First-principles data

We ran TPSS on Cu3Au-type TiIr$_{3}$ (4 GPa) and found that its density of states within about 0.2 eV of the Fermi level is 0.672 states/eV per atom and its mean Fermi velocity is 4.809 10⁵ m/s. We ran rVV10 on orthorhombic ordered ZrI$_{2.5}$Cl$_{0.5}$ [Amm2, No. 38] and found that its volume is 37 Å³ per atom. When tetragonal Pd$_{2}$CoIn [P4/mmm, No. 123] is calculated with HSE06, the density of states within about 0.2 eV of the Fermi level is 0.208 states/eV per atom, the spin polarisation near the Fermi level is -19.26 %, the shear modulus (Hill average) is 56.20 GPa, the Young's modulus (Hill average) is 148.5 GPa, the elastic constant C11 is 191.3 GPa and the elastic constant C12 is 102.9 GPa. We ran r2SCAN+rVV10 on Co2Rh3Pt2 [C2/m] and found that its density of states within about 0.2 eV of the Fermi level is 1.059 states/eV per atom, its spin polarisation near the Fermi level is -14.22 % and its largest spin moment on one atom is 2.260 μB. When tetragonal Ta$_{4}$Fe$_{5}$Ge [P4/mmm, No. 123] is calculated with LDA, the magnetic moment is 0.4 μB per atom. We ran r2SCAN on orthorhombic BiNbO$_{4}$ [Cmc2$_{1}$, No. 36] (uniaxial [100] strain of -2%) and found that its volume is 14 Å³ per atom. In experiments on unstrained BiNbO4 (P-1), the volume is 13.55 Å³/atom (diffraction). We ran r2SCAN on tetragonal HfTaGe [P4/nmm, No. 129] (2.5 GPa) and found that its calculated band gap is 0.0 eV. When rhombohedral CrGaB$_{2}$O$_{6}$ [R-3, No. 148] (uniaxial [0001] strain of +0.75%) is calculated with PBEsol, the lattice constant a is 4.575 Å, the lattice constant c is 14.28 Å, the density is 4.608 g/cm³, the mean distance to the nearest neighbour is 1.505 Å, the shortest distance from Cr to its first shell of neighbours is 1.991 Å and the longest distance from Cr to its first shell of neighbours is 1.991 Å.